According to LDA, Ag1 Cd1 Sb1 (F-43m, no. 216) (using the MgAgSb cell parameters) has a density of states N(E) averaged over approximately E_F ± 0.2 eV of 0.291 states/eV per atom and an average Fermi velocity of 9.553 10⁵ m/s.
According to GGA-PBEsol, A15 V3Au (Pm-3n, no. 223) has a density of states N(E) averaged over approximately E_F ± 0.2 eV of 1.747 states/eV per atom, a Voigt–Reuss–Hill shear modulus of 76.11 GPa, a modulus of elasticity (Hill average) of 203.9 GPa, an elastic modulus C11 of 378.8 GPa, an elastic modulus C12 of 127.6 GPa and an elastic modulus C44 of 53.76 GPa.
According to LDA, AlB2-type vanadium diboride (at a pressure of 10 GPa) has a density of states N(E) averaged over approximately E_F ± 0.2 eV of 0.367 states/eV per atom and an average Fermi velocity of 5.355 10⁵ m/s.
At the r²SCAN level, hcp rubidium (P63/mmc, no. 194) shows a density of states N(E) averaged over approximately E_F ± 0.2 eV of 0.838 states/eV per atom and an energy relative to bcc of 6.62 meV/atom.
At the GGA-PBEsol level, L12 zirconium trialuminide (Pm-3m, no. 221) shows a density of states N(E) averaged over approximately E_F ± 0.2 eV of 0.447 states/eV per atom, a Voigt–Reuss–Hill shear modulus of 71.33 GPa, a modulus of elasticity (Hill average) of 175.8 GPa, an elastic modulus C11 of 189.5 GPa, an elastic modulus C12 of 69.27 GPa and an elastic modulus C44 of 79.97 GPa. Experiment gives ZrAl3 (I4/mmm) a Young's modulus of 200 GPa (295 K, Berkovich nanoindentation).
At the r²SCAN level, Na (Im-3m) shows a density of states N(E) averaged over approximately E_F ± 0.2 eV of 0.444 states/eV per atom and an average Fermi velocity of 11.15 10⁵ m/s.
At the GGA-PBEsol level, TaMoCN (P3m1) shows a density of states N(E) averaged over approximately E_F ± 0.2 eV of 0.263 states/eV per atom, an average Fermi velocity of 3.708 10⁵ m/s, a c-axis Drude plasma frequency of 3.337 eV, a ⟨ρλ⟩ (orientational average) of 21.89 10⁻¹⁶ Ω m², a basal-plane ρλ of 22.02 10⁻¹⁶ Ω m² and a product of resistivity and electron mean free path along the c direction of 21.65 10⁻¹⁶ Ω m².
According to GGA-PBE, VSe (P63/mmc) (on the lattice of VP) has a density of states N(E) averaged over approximately E_F ± 0.2 eV of 0.706 states/eV per atom and an average Fermi velocity of 3.764 10⁵ m/s.
According to GGA-PBE, Al1 Cu2 Ni1 (P2/m, no. 10) has a density of states N(E) averaged over approximately E_F ± 0.2 eV of 0.451 states/eV per atom, an average Fermi velocity of 5.344 10⁵ m/s, a Voigt–Reuss–Hill shear modulus of 48.35 GPa, a modulus of elasticity (Hill average) of 130.7 GPa, a polycrystalline Poisson's ratio ν (Hill average) of 0.351 and an isotropic aggregate V_P of 5.403 km s⁻¹.
According to GGA-PBE, Cu1 Pd1 Sn2 (P-3m1, no. 164) has a density of states N(E) averaged over approximately E_F ± 0.2 eV of 0.351 states/eV per atom and an average Fermi velocity of 9.865 10⁵ m/s.
At the GGA-PBEsol level, Ru1 Si1 W1 (F-43m, no. 216) (remark: doubtful) shows a density of states N(E) averaged over approximately E_F ± 0.2 eV of 0.083 states/eV per atom.
According to WC, Ag1 W3 (Pm-3m, no. 221) has a density of states N(E) averaged over approximately E_F ± 0.2 eV of 0.544 states/eV per atom and an average Fermi velocity of 6.350 10⁵ m/s.
At the r²SCAN level, Ti2AlN (P63/mmc) shows a density of states N(E) averaged over approximately E_F ± 0.2 eV of 0.453 states/eV per atom.
According to LDA, Al1 Nb1 Ru2 (P4/mmm, no. 123) has a density of states N(E) averaged over approximately E_F ± 0.2 eV of 0.315 states/eV per atom and an average Fermi velocity of 4.465 10⁵ m/s.
According to GGA-PBE, TaNb (Pm-3m) (on the lattice of TaMo) has a density of states N(E) averaged over approximately E_F ± 0.2 eV of 1.381 states/eV per atom, an average Fermi velocity of 5.656 10⁵ m/s, an intraband plasma frequency ω_p (isotropic average) of 9.589 eV and a ⟨ρλ⟩ (orientational average) of 3.826 10⁻¹⁶ Ω m².
According to GGA-PBEsol, tetra-auricupride (AuCu) has a density of states N(E) averaged over approximately E_F ± 0.2 eV of 0.308 states/eV per atom, an average Fermi velocity of 10.67 10⁵ m/s, an intraband plasma frequency ω_p (isotropic average) of 8.259 eV, an in-plane Drude plasma frequency of 8.211 eV, a c-axis Drude plasma frequency of 8.353 eV and a ⟨ρλ⟩ (orientational average) of 8.230 10⁻¹⁶ Ω m².